Q: What does SevenNet-0 (machine-learned potential) give for Pb2TiSnO6 (space group P4/mmm)?
A: The ΔHf is -1.9 eV atom⁻¹.

Q: What does rigid-ion Morse (force field) give for GeSi3O8 (space group C2/m)?
A: The bulk modulus B0 is 296 GPa.

Q: What does PBEsol give for InGaAsP (space group Cm)?
A: The unit cell dimension a is 13.56 Å, the lattice parameter b is 4.076 Å, the c lattice constant is 7.060 Å, the theoretical density is 5.019 g cm⁻³, the mean nearest-neighbour distance is 2.439 Å and the conventional unit-cell parameter β is 100.0 °.

Task: estimate the LDA result for In5GaN6 (space group P31m) (+1% uniaxial strain along [1-100]).
Answer: unit cell dimension a 6.011 Å, c lattice constant 5.563 Å, theoretical density 6.991 g cm⁻³, mean nearest-neighbour distance 2.052 Å, d_min(In–first shell) 2.120 Å and maximum first-shell bond length around indium 2.169 Å

Task: estimate the PBE result for SrGeTeSe6 (space group P312).
Answer: atomic volume 30 Å3/atom

Q: What does LDA give for HfZr5N6 (space group P-6m2) (ε_biax = +2% in the (10-10) plane)?
A: The DOS within ~0.4 eV of EF is 0.305 states/eV per atom.

Task: estimate the SevenNet-l3i5 (machine-learned potential) result for VHfCN (space group R3m).
Answer: C44 173.8 GPa, Poisson's ratio from the Hill-averaged bulk and shear moduli 0.292, aggregate compressional wave velocity VP 7.081 km s⁻¹, transverse elastic wave velocity in the polycrystal 3.839 km s⁻¹ and ΘD (elastic) 583.1 K

Task: estimate the PBEsol result for Al5GaSb6 (space group P31m).
Answer: computed Eg^dir 0.744 eV

Q: What does LDA give for CaGaSnH (space group P3m1) (remark: doubtful: the gap is so narrow that the bands may be crossed or inverted)?
A: The computed Eg is 0.1 eV.

Task: estimate the PET-MAD-S 1.6+D3(BJ) (machine-learned potential) result for tsumoite (BiTe) (ε_biax = -2% in the (0001) plane).
Answer: atomic volume 34 Å3/atom
Measurements on unstrained BiTe (P-3m1) find a volume of 33.94 Å³/atom (diffraction).

Task: estimate the PBE+D3(BJ) result for Zn2SSe (space group P-4m2) (ε_biax = -0.75% in the (110) plane).
Answer: direction-averaged hole mass mh (harmonic mean) 0.330 m_0, strain energy per atom 0.626 meV/atom and average in-plane stress (tensile positive) -0.620 GPa

Q: What does PBE give for TiTaNbAl9 (space group Fmm2)?
A: The unit cell dimension a is 5.445 Å, the lattice parameter b is 8.618 Å, the c lattice constant is 16.32 Å, the theoretical density is 4.895 g cm⁻³ and the mean nearest-neighbour distance is 2.712 Å.